Simulation summary

DFT-r2SCAN run on monoclinic Au4PbSb4Sn (space group #12) finished: volume = 24.6 Å³ per atom
WC run on monoclinic BiK2LaTe4 (space group #10) finished: volume = 36.9 Å³ per atom
GFN1-xTB (tight binding) run on trigonal ordered Si0.5Sn0.5 (space group #156) finished: volume = 27.0 Å³ per atom
DFT-r2SCAN run on orthorhombic C2Ge2Pb3Sn (space group #25), +1.6% biaxial strain parallel to (001) finished: volume = 24.6 Å³ per atom
PET-OMat-S (machine-learned potential) run on monoclinic ordered Sc0.5In0.5N (space group #12), -1.2% [001] uniaxial strain finished: volume = 12.2 Å³ per atom
DFT-HSE06 run on monoclinic HfNb7Ta (space group #8) finished: volume = 18.3 Å³ per atom
DFT (LDA) run on zinc-blende Si0.5Ge0.5 finished: volume = 20.9 Å³ per atom
DFT-PBEsol run on trigonal Ca5MgTe6 (space group #157) finished: volume = 37.4 Å³ per atom
MACE-MPA-0+D3(BJ) (machine-learned potential) run on rhombohedral AlF6Rh (space group #148), +3% [1-100] uniaxial strain finished: volume = 11.8 Å³ per atom
DFT-PBEsol run on monoclinic At3Ca5P3Sr (space group #8) finished: volume = 30.5 Å³ per atom
DFT-PBEsol run on monoclinic InMgSc2 (space group #12) finished: volume = 21.8 Å³ per atom
MACE-MPA-0 (machine-learned potential) run on Z phase (CrNNb) finished: volume = 11.3 Å³ per atom; vs lab value: volume 11.36 Å³/atom (diffraction)